Computed values

Calculations on ScB4 (P4/mbm, No. 127) with DFT-r2SCAN yield a minimum over directions of the r2SCAN phonon-limited resistivity ρ at room temperature of 22.75 μΩ-cm.
With DFT-HSE06, we obtain for MoO3-II a calculated minimum direct band gap of 4.02 eV. Experimentally, MoO3 (orthorhombic alpha-MoO3, Pnma) has a smallest direct gap of 3.2 eV (nanostructure, diffuse reflectance spectroscopy).
With Boltzmann equation in the hybrid HSE06, we obtain for ZnBeS2 (I-42d) (temperature: 300) an average lattice thermal conductivity at room temperature (HSE06) of 21.2 W/m-K, a smallest principal value of the HSE06 BTE lattice thermal conductivity tensor at room temperature of 20.92 W/m-K, a max-to-min anisotropy ratio of the phonon thermal conductivity at room temperature from HSE06 BTE calculations of 1.02, an average phonon linewidth as a percentage of frequency at room temperature from a BTE calculation at the HSE06 level of 0.64 % and a relative coherence contribution to the lattice thermal conductivity at room temperature (BTE, HSE06) of 0.58 %.
With PBEsol+U, we obtain for CrTiNbO6 (P-421m) an optical dielectric constant of 7.20, a lowest zone-center optical phonon frequency of 37 1/cm, a highest zone-centre vibrational frequency including the LO shift of 813 1/cm and a lowest IR-active phonon frequency of 37 1/cm.
With DFT-r2SCAN, we obtain for InGa2Al10Sb11As2 (C2, No. 5) a compression modulus of 57 GPa.
Calculations on Li2PtAl3O6 (R-3m, No. 166) with DFT-r2SCAN yield a minimum plasma energy over polarizations of 0.01 eV, an intermediate-to-maximum principal plasma frequency ratio of 1, a planar-surface α_s of 69 %, a T_vis (daylight, 10 nm thick film) of 84 %, a −ε′/ε″ (633 nm) of 0.00 and a reflectance (633 nm) of 14 %.
Calculations on NiBe3 (Pm-3m, No. 221) with DFT-r2SCAN yield an E_form of -0.26 eV per atom.
With DFT-r2SCAN, we obtain for KAgSnS3 (Pc, No. 7) a D_calc of 3.62 g/cm^3 and an atomisation energy per atom of 3.33 eV per atom. Measurements on KAgSnS3 (orthorhombic) find a density of 3.741 g/cm³ (calculated from X-ray cell).